We ran GGA-PBE on trigonal Au₂Ge₂Se₅ (P3̄m1) and found that its volume is 22 Å³/atom.
We ran rev-vdW-DF2 on HgBiS2 (P3m1) and found that its volume is 31 Å³/atom.
As measured, PdFe3 (Pm-3m) at ambient pressure has a volume of 13.91 Å³/atom (diffraction). We ran MACE-MPA-0 (machine-learned potential) on orthorhombic PdFe₃ (Cmmm) (at 3 GPa) and found that its volume is 13 Å³/atom.
We ran PET-OMAD-S (machine-learned potential) on YSc3Ga3N7 (R3m) and found that its volume is 11 Å³/atom.
In the lab, unstrained SiO2 (P41212) shows a volume of 14.40 Å³/atom (338 K, diffraction). We ran GGA-PBEsol on alpha-cristobalite SiO₂ (-1% uniaxial strain along [110]) and found that its volume is 13 Å³/atom.
When AlB2N3 (R32) is calculated with rVV10, the volume is 11 Å³/atom.
When orthorhombic LiSbS₂ (Pmmm) is calculated with GGA-PBEsol, the volume is 22 Å³/atom.
When monoclinic ordered Si₂.₅Ge₀.₅P₄ (Cc) is calculated with LDA, the volume is 20 Å³/atom.